Calculated properties

V₄Co₁₁Si₅ (I4/m, #87)
functional: r²SCAN
net magnetic moment: 0.75 μB per atom

HoHg₂ (P6/mmm, #191)
functional: GGA-PBEsol
remark: 4f moments left out
net magnetic moment: 0.00 μB per atom

MnSn₂Te₂I₂ (R3̄m, #166)
functional: r2SCAN+rVV10
net magnetic moment: 0.00 μB per atom

Cs₁₂Au₂S₅ (Imm2, #44)
functional: GGA-PBE
net magnetic moment: 0.00 μB per atom

Na₂ZnCoO₄ (Pc, #7)
functional: r²SCAN
net magnetic moment: 0.00 μB per atom

cubic Laves phase NbCo₂
functional: GGA-PBE
net magnetic moment: 0.00 μB per atom

V₂Re₃Ru₂Al₃ (P4/mmm, #123)
functional: r²SCAN
net magnetic moment: 0.00 μB per atom

FeV₂O₆ (C2/m, #12)
functional: r2SCAN+U
remark: the magnetic order is undecided
net magnetic moment: 0.00 μB per atom

NaVCl2F4 (C2/m)
functional: r²SCAN
net magnetic moment: 0.00 μB per atom

MnCrCl6 (C2)
functional: r2SCAN+U
net magnetic moment: 0.00 μB per atom

NaNi₂VS₄ (P4̄2m, #111)
functional: r²SCAN
remark: the magnetic order is undecided
net magnetic moment: 0.00 μB per atom

LiMgPdSn-type MnFeCoSi
functional: r2SCAN+rVV10
net magnetic moment: 1.00 μB per atom
expt.: saturation moment per atom = 0.925 μB (quaternary Heusler, Y-type (LiMgPdSn))